Simulation summary

DD-r2SCANH with spin-orbit coupling predicts that NaNbN2 (space group R-3m) has a theoretical E_gap of 1.9 eV.
HSE06 predicts that barium aluminum borate difluoride (space group P-62c) has a theoretical E_gap of 8.3 eV. Measurements on it find an optical gap of 7.52 eV (UV absorption edge).
HSE06 predicts that NaCa3VN4 (space group P-1) has a theoretical E_gap of 2.9 eV.
r2SCAN gives TaPd9Ga2 (space group P4/mmm) a theoretical E_gap of 0.0 eV.
r2SCAN predicts that thallous tungstate (space group P-3m1) has a theoretical E_gap of 3.6 eV.
rev-vdW-DF2 predicts that BiSb2Te3 (space group P-3m1) has a theoretical E_gap of 0.0 eV.
G0W0 with spin-orbit coupling gives CaZnSiO4·H2O (space group Cc) a theoretical E_gap of 6.8 eV.
HSE06+D3 gives PbS (space group Cmcm) a theoretical E_gap of 1.5 eV. Experimentally, PbS (phase not stated) has a band gap of 0.41 eV (direct, bulk).
HSE06 predicts that Mg5SeS4 (space group I4/mmm) has a theoretical E_gap of 3.5 eV.
r2SCANh predicts that Zn16TiGe8Si7N32 (space group P1) has a theoretical E_gap of 4.0 eV.
HSE06 predicts that Hf12Sn3NbO32 (space group P1) has a theoretical E_gap of 2.0 eV.
DD-r2SCANH with spin-orbit coupling gives Sr2TaN3 (space group C2/c) a theoretical E_gap of 4.1 eV.
HSE06 predicts that Na8Tl7Ni8InF48 (space group P312) has a theoretical E_gap of 4.0 eV.
r2SCAN+rVV10 gives Tl2HgSnTe4 (space group I-42m) a theoretical E_gap of 0.2 eV.
HSE06 predicts that LiHoW2O8 (space group C2/c) (remark: 4f levels left out) has a theoretical E_gap of 5.0 eV.
HSE06 gives half-Heusler yttrium palladium bismuthide (space group F-43m) a theoretical E_gap of 0.3 eV. Experimentally, it has a band gap of 0.1 eV (4.6 K, scanning tunnelling spectroscopy).